First-principles data

Compound, Space group, System, Functional, V/N [Å3/atom], experiment
WMg, Cmmm, -, DFT (PBEsol), 17, WMg (P2/c): volume 32.58 Å³/atom (diffraction)
ordered Nb0.25Ta0.75Si, Pmm2, -, DFT (PBE), 16, -
AlLuO3, R3c, -, DFT (PBE), 10, -
CuAu-ordered In0.5Ga0.5Sb, -, -1.6% strain applied along the [100] axis, PET-OMat-S (machine-learned potential), 33, -
PtCo, Pm-3m, -, DFT (PBEsol), 13, PtCo (P4/mmm): volume 13.34 Å³/atom (diffraction)
In2GaYN4, Pm, +1% uniaxial strain along [001], r2SCAN meta-GGA, 15, -
Hf3Nb2N5, R-3m, -, DFT (PBEsol), 11, -
wurtzite SiC, -, -, SCAN, 10, volume 10.34 Å³/atom (diffraction)
chalcopyrite GaCuSe2, -, -1.2% biaxial strain parallel to (001), PBE+D3(BJ), 22, "unstrained GaCuSe2 (I-42d): volume 21.76 Å³/atom (293 K, diffraction)"
Ru2TiTa, P4/mmm, -, MACE-MPA-0 (machine-learned potential), 15, -
Hf2SrBaO6, Amm2, -, r2SCAN meta-GGA, 14, -
ordered CdSe0.4Te0.6, R3m, -, Stillinger-Weber (force field), 31, -
Sc2O3, R-3, at a pressure of 4 GPa, rigid-ion Morse (force field), 12, "Sc2O3 (Ia-3) at ambient pressure: volume 11.89 Å³/atom (296 K, diffraction)"
ordered In0.5Al0.5N, P3m1, -, r2SCAN meta-GGA, 13, -
Al3Ag, C2/m, -, DFT (PBEsol), 16, -
K2BiAsSnS6, P3, -, DFT-LDA, 25, -
ordered CdTe0.5S0.5, P-4m2, -, BLYP, 33, -
MoTiN2, P-3m1, -, DFT (PBEsol), 10, -
Ge3Si5, Pm, -2.4% uniaxial strain along [100], DFT (PBE), 21, -
BiSb3Te6, Pm, -, PET-OMat-S+D3(BJ) (machine-learned potential), 32, -
Sc2ZnO4, Fd-3m, -, PET-OMAD-S (machine-learned potential), 12, -
Ga5InAs3Sb3, Cm, -, SevenNet-0 (machine-learned potential), 28, -
RuNi, P4/mmm, -, DFT (PBEsol), 12, -
InSc2N3, P-3m1, -, MACE-MPA-0 (machine-learned potential), 12, -
AlIn2AsSb2, Pm, -, DFT (PBE), 32, -
SnCuAg2, Pm, +0.8% strain applied along the [010] axis, PET-MAD-S 1.6 (machine-learned potential), 17, -
vacancy-ordered double perovskite PtK2Br6, -, at a pressure of 2 GPa, DFT (PBE), 29, PtK2Br6 (Fm-3m) at ambient pressure: volume 30.80 Å³/atom (diffraction)
Rb4Pd3Ni3S8, C2, -, SevenNet-0 (machine-learned potential), 25, -
LuSi2NbO8, I-4m2, -3% biaxial strain parallel to (001), SevenNet-l3i5+D3(BJ) (machine-learned potential), 11, -
Ni4Pt2Si3, Amm2, -, DFT (PBE), 13, -
PbGeCO, P3m1, -, rev-vdW-DF2, 16, -
V3Ti3C2N4, C2/m, +2.4% biaxial strain parallel to (001), DFT (PBE), 10, -